DFT results

Task: estimate the DFT (PBE) result for zinc-blende AlP in F-43m.
Answer: mean electronic relative permittivity 8.156, long-wavelength refractive index (mean over directions) 2.856 and birefringence (extraordinary less ordinary index) 0.000
Experiment gives it an electronic permittivity of 7.5 (zinc-blende) and a refractive index of 3 (zincblende, 298 K).

Task: estimate the DFT (PBE) result for hexagonal TiSiC2 in P6_3mc (remark: doubtful).
Answer: mean electronic relative permittivity 12.76 and long-wavelength refractive index (mean over directions) 3.572

Task: estimate the DFT (PBEsol) result for TiSiO4 in Cmmm (-0.75% biaxial strain in the (001) plane) (remark: doubtful).
Answer: mean electronic relative permittivity 5.713

Task: estimate the DFT-LDA result for cubic germanium nitride (Ge3N4) in I-43d.
Answer: mean electronic relative permittivity 5.934

Q: What does DFT (PBEsol) give for cubic zinc sulfide?
A: The mean electronic relative permittivity is 6.086.
Experiment gives ZnS (F-43m) an electronic permittivity of 5.2 (sphalerite).

Task: estimate the DFT (PBE) result for wurtzite ZnTe in P63mc (+2.4% biaxial strain in the (0001) plane) (remark: doubtful).
Answer: mean electronic relative permittivity 9.005
When unstrained ZnTe (sphalerite, F-43m) is measured, the electronic permittivity is 7.28.

Task: estimate the DFT-LDA result for orthorhombic potassium niobate.
Answer: mean electronic relative permittivity 5.574
Experiment gives KNbO3 (Amm2) an electronic permittivity of 4.69.

Q: What does DFT-LDA give for hexagonal Sr2Br3I in P-6m2 (+0.75% equibiaxial strain in (10-10))?
A: The mean electronic relative permittivity is 2.847 and the long-wavelength refractive index (mean over directions) is 1.687.

Task: estimate the DFT (PBEsol) result for MgTe in Fm-3m.
Answer: mean electronic relative permittivity 8.917, long-wavelength refractive index (mean over directions) 2.986 and birefringence (extraordinary less ordinary index) 0.000

Task: estimate the RPBE result for cubic potassium hexahydridoplatinate (K2PtH6) in Fm-3m.
Answer: mean electronic relative permittivity 2.763, long-wavelength refractive index (mean over directions) 1.662 and birefringence (extraordinary less ordinary index) 0.000

Task: estimate the DFT (PBEsol) result for rhombohedral cesium germanium chloride (CsGeCl3) in R3m (remark: doubtful).
Answer: mean electronic relative permittivity 5.578 and long-wavelength refractive index (mean over directions) 2.362

Task: estimate the DFT (PBEsol) result for tetragonal ScInN2 in P4/mmm (remark: doubtful).
Answer: mean electronic relative permittivity 10.88

Task: estimate the DFT (PBEsol) result for orthorhombic SnGeO4 in Cmmm (remark: doubtful).
Answer: mean electronic relative permittivity 4.663

Q: What does DFT (PBE) give for cubic AuCo4GaS8 in F-43m (remark: doubtful)?
A: The mean electronic relative permittivity is 21.08 and the long-wavelength refractive index (mean over directions) is 4.591.

Task: estimate the DFT (PBEsol) result for rock-salt LiCl in Fm-3m (+3% biaxial strain in the (111) plane).
Answer: mean electronic relative permittivity 3.025, long-wavelength refractive index (mean over directions) 1.739, birefringence (extraordinary less ordinary index) -0.003 and lowest optical phonon at the zone centre (negative if imaginary) 174.7 cm⁻¹
As measured, unstrained LiCl (Fm-3m) has an electronic permittivity of 2.75 (optical). As measured, unstrained LiCl (NaCl type, Fm-3m) has a refractive index of 1.662 (at 589 nm, 291 K).

Q: What does PBE+D3 give for monoclinic Ge2SSe3 in C2?
A: The mean electronic relative permittivity is 6.713 and the long-wavelength refractive index (mean over directions) is 2.591.

Task: estimate the DFT (PBE) result for hexagonal Y2OTe2 in P-6m2 (remark: doubtful).
Answer: mean electronic relative permittivity 9.264 and long-wavelength refractive index (mean over directions) 3.044

Task: estimate the DFT (PBE) result for fluorite-type mercuric fluoride (remark: doubtful).
Answer: mean electronic relative permittivity 3.953 and long-wavelength refractive index (mean over directions) 1.988

Task: estimate the DFT (PBE) result for BaHI in P4/nmm.
Answer: mean electronic relative permittivity 4.854, long-wavelength refractive index (mean over directions) 2.203 and birefringence (extraordinary less ordinary index) 0.009

Q: What does PBE+D3(BJ) give for O1-NiO2 in P-3m1 (+1% biaxial strain in the (0001) plane, other dimensions held) (remark: doubtful)?
A: The mean electronic relative permittivity is 13.34.

Q: What does DFT-LDA give for SiGeO4 in Cmmm?
A: The mean electronic relative permittivity is 3.903 and the long-wavelength refractive index (mean over directions) is 1.976.

Task: estimate the DFT-LDA result for cubic cesium hexabromoplatinate (Cs2PtBr6) in Fm-3m.
Answer: mean electronic relative permittivity 3.620, long-wavelength refractive index (mean over directions) 1.903 and birefringence (extraordinary less ordinary index) 0.000
In the lab, Cs2PtBr6 (Fm-3m) shows a refractive index of 1.972 (powder, at 589 nm, grain immersion in white light).

Task: estimate the DFT (PBEsol) result for tetragonal Zn3SeTe2 in I-4m2 (remark: doubtful).
Answer: mean electronic relative permittivity 8.969 and long-wavelength refractive index (mean over directions) 2.995

Task: estimate the DFT (PBEsol) result for trigonal Cu2InScO4 in P-3m1 (remark: doubtful).
Answer: mean electronic relative permittivity 5.856 and long-wavelength refractive index (mean over directions) 2.420

Q: What does DFT-LDA give for cubic cesium antimonide (Cs3Sb) in Fm-3m (at a pressure of 2 GPa) (remark: doubtful)?
A: The mean electronic relative permittivity is 9.208 and the long-wavelength refractive index (mean over directions) is 3.034.
Measurements on Cs3Sb (phase not stated) at ambient pressure find a refractive index of 1.98 (at 405 nm).

Task: estimate the r2SCAN+D3(BJ)-ATM result for cubic boron nitride.
Answer: mean electronic relative permittivity 4.450, long-wavelength refractive index (mean over directions) 2.109 and birefringence (extraordinary less ordinary index) 0.000
As measured, BN (F-43m) has an electronic permittivity of 4.5 and a refractive index of 2.1 (zincblende). As measured, BN (hexagonal layered (hBN), P63/mmc) has a size of the birefringence of 0.9 (single crystal, at 250 nm, optically negative, imaging spectroscopic ellipsometry).

Q: What does r2SCAN+D4 give for monoclinic Mg5Zn2O7 in C2/m ([010] axis strained uniaxially by +1.5%)?
A: The mean electronic relative permittivity is 3.438 and the long-wavelength refractive index (mean over directions) is 1.854.

Q: What does DFT-LDA give for PbFCl-type yttrium oxychloride (+3% equibiaxial strain in (001))?
A: The mean electronic relative permittivity is 4.435, the long-wavelength refractive index (mean over directions) is 2.106 and the birefringence (extraordinary less ordinary index) is -0.064.

Q: What does DFT (PBE) give for B4P3N in P-43m (remark: doubtful)?
A: The mean electronic relative permittivity is 9.081 and the long-wavelength refractive index (mean over directions) is 3.014.

Task: estimate the DFT (PBEsol) result for trigonal SrMg2N2 in P-3m1 (-2.4% equibiaxial strain in (0001)).
Answer: mean electronic relative permittivity 6.211 and long-wavelength refractive index (mean over directions) 2.492

Q: What does PBEsol+D4 give for trigonal Al2PAs in P3m1?
A: The mean electronic relative permittivity is 8.894, the long-wavelength refractive index (mean over directions) is 2.982 and the birefringence (extraordinary less ordinary index) is -0.001.

Task: estimate the r2SCAN meta-GGA result for beta-silicon nitride in P6_3/m (-1.2% equibiaxial strain in (0001)).
Answer: mean electronic relative permittivity 4.002
Experiment gives unstrained Si3N4 (P63/m) an electronic permittivity of 4.